In experiments on BiB3O6 (C2), the density is 4.9 g/cm³.
Q: What does r2SCANh give for α-BiBO [C2, #5]?
A: The calculated direct gap Eg^dir is 5.80 eV, the ρ_calc is 4.95 g/cm³ and the energy relative to competing phases is 13 meV/atom.

Task: estimate the DD-r2SCANH with spin-orbit coupling result for CsTeSe3 [P21/c].
Answer: calculated bandgap 1.40 eV

Task: estimate the r²SCAN result for the Cr-Mn-Al compound Cr3MnAl2 [P4mm, #99] (NSP calculation).
Answer: bulk modulus 207 GPa

Task: estimate the r²SCAN result for WMnPt6 [P4/mmm].
Answer: volume 15.2 Å³ per atom

Task: estimate the r2SCAN+rVV10 result for the Ca-Pd-Cu compound Ca2Pd3Cu [R-3m, #166].
Answer: shear modulus 42 GPa and Young's modulus of elasticity 110 GPa

Q: What does RPBE give for the (0001) surface of IrCu [R-3m]?
A: The RPBE-calculated hydrogen adsorption energy ΔE_H* is -0.41 eV, the CO adsorption energy (RPBE) is -1.716 eV and the RPBE ΔΔE_ads (H − CO) is 1.31 eV.

Task: estimate the r²SCAN result for uranium platinum silicide (U3Pt5Si) [Ima2, #46] (remark: the magnetic order is undecided).
Answer: total magnetic moment per atom 0.79 Bohr magnetons per atom

Task: estimate the the study of adsorption in BEEF-vdW (on RPBE's structures) result for the (110) surface of cobalt gallium germanide (Co4Ga3Ge) [P4/mmm, #123].
Answer: BEEF-vdW error estimate for E_ads(H) 0.07 eV, BEEF-vdW ensemble standard deviation of the CO adsorption energy 0.13 eV and σ_BEEF-vdW(ΔE_ads(H) − ΔE_ads(CO)) 0.08 eV

Q: What does a search for surface states (r2SCAN+rVV10) give for barium gallium arsenide (BaGa2As2) [P2_1/c, #14] (remark: may differ on a face or cut of like energy)?
A: The calculated extent of unoccupied surface states into the band gap is 0.30 eV, the calculated extent of occupied surface states into the band gap is 0.02 eV and the calculated part of the energy gap Eg taken up by surface states is 0.31 eV.

Task: estimate the r²SCAN result for the (001) surface of Ni-Ga compound Ni7Ga3 [C2/m, #12].
Answer: surface energy σ 2.11 J/m^2

Task: estimate the r²SCAN result for the (210) surface of praseodymium indium germanide (Pr2InGe2) [P4/mbm, #127].
Answer: work function φ 3.76 eV

Q: What does r²SCAN give for antiperovskite Ca3PbO?
A: The particle elongation (Gibbs–Wulff construction) is 1, the Wulff shape flatness is 1, the fraction of the Wulff shape covered by the predominant {hkl} family is 58 %, the Wulff-shape surface energy Σγ_hkl A_hkl/ΣA_hkl is 0.936 J/m^2, the 5 nm particle formation energy is -1.600 eV atom⁻¹ and the degree of sphericity of the equilibrium crystal habit is 0.97.

Q: What does r²SCAN give for the (001) surface of Al3SiCN3 [Pm, #6] (remark: may be polar)?
A: The surface energy σ is 2.32 J/m^2.

Q: What does r²SCAN give for indium dissolved at low concentration in body-centered cubic molybdenum?
A: The solution energy of In on the Mo site is 0.89 eV, the E_sol(In_Mo) at the solubility limit is 0.97 eV and the In_Mo defect relaxation volume ΔV_rel is 3.8 Å^3.

Task: estimate the HSE06 result for sodium niobium oxide (NaNb3O6) [Immm, #71].
Answer: calculated bandgap 0.29 eV

Q: What does the study of a defect (r2SCAN, against HSE06's band edges) give for interstitial Cu in X2-scandium monosilicate?
A: The defect formation energy at mid-gap under the most favorable growth conditions is 2.00 eV and the copper interstitial defect formation energy relative to the pure element, with the Fermi level at midgap is 2.00 eV.

Task: estimate the r²SCAN result for the (010) surface of erbium gallium sulfide (Er2GaS) [Cmcm, #63] (remark: on (010), next to Er).
Answer: r2SCAN activation energy for dissociation of adsorbed CH4 2.04 eV, r2SCAN CH4(g) dissociative chemisorption barrier 1.883 eV, r2SCAN energy of CH4 fragments coadsorbed on neighboring sites 0.77 eV and r2SCAN transition-state energy for CH4 dissociation 1.88 eV

Experimentally, the (100) surface of SnSe (Pnma) has an ionisation energy of 4.92 eV (orthorhombic (GeS-type, Pnma), (100) face, XPS secondary cut-off) and an electron affinity of 4.03 eV (orthorhombic (GeS-type, Pnma), (100) face, photoemission plus optical absorption).
Task: estimate the HSE06, as a correction to r2SCAN+rVV10 result for the (100) surface of tin(II) selenide [Pnma, #62].
Answer: HSE06 ionization potential 4.36 eV and electron affinity (EA) from the HSE06 hybrid functional 3.60 eV

Q: What does the study of adsorption in the RPA (on RPBE's orbitals and structures) give for the (010) surface of niobium palladium boride (NbPdB) [Cmcm, #63]?
A: The RPA energy of atop CO relative to its most stable non-atop site is 0.15 eV.

Q: What does r²SCAN give for SrI2-type calcium dichloride?
A: The bulk modulus is 37 GPa.

Q: What does DD-r2SCANH with spin-orbit coupling give for Ba2GeSe4 [P2_1/m, #11]?
A: The calculated bandgap is 2.79 eV.

Task: estimate the r²SCAN result for the (100) surface of YCoSi2 [Cmcm] (no spin).
Answer: surface energy σ 1.77 J/m^2

Task: estimate the HSE06 result for erbium tungsten oxide (Er2WO6) [P2/c, #13] (remark: 4f levels left out).
Answer: calculated direct gap Eg^dir 4.84 eV

Task: estimate the r²SCAN result for the (112) surface of La4Ge5Si2 [P2/m].
Answer: work function φ 3.44 eV

Task: estimate the r²SCAN result for palladium telluride (Pd3Te8) [R-3, #148].
Answer: total magnetic moment per atom 0.00 Bohr magnetons per atom

Q: What does r2SCAN+rVV10 give for pilsenite (Bi4Te3)?
A: The total magnetic moment per atom is 0.00 Bohr magnetons per atom.

Q: What does r2SCAN+rVV10 give for the (100) surface of Cu2HgSiSe2S2 [C2, #5]?
A: The electron affinity χ from a semilocal functional is 4.40 eV and the VBM depth below vacuum (semi-local functional) is 4.86 eV.

Q: What does r2SCAN+rVV10 give for AgCrP2Se6 [C2, #5]?
A: The energy barrier for interlayer sliding is 1.42 meV/Å^2 and the energy barrier for interlayer sliding at the more resistant gap if two exist is 1.42 meV/Å^2.

Task: estimate the r²SCAN result for osarsite (OsAsS) [P2_1/c, #14].
Answer: total magnetic moment per atom 0.00 Bohr magnetons per atom

Task: estimate the r²SCAN result for the Sc-Rh-Ga compound Sc3Rh4Ga [R-3m, #166].
Answer: total magnetic moment per atom 0.00 Bohr magnetons per atom

Task: estimate the r²SCAN result for zirconium nitride (Zr2N) [P4_2/mnm, #136].
Answer: total magnetic moment per atom 0.00 Bohr magnetons per atom

Q: What does HSE06 give for ZnAl2Se2S2 [C2, #5]?
A: The calculated direct gap Eg^dir is 3.59 eV and the calculated Eg^SOC is 3.49 eV.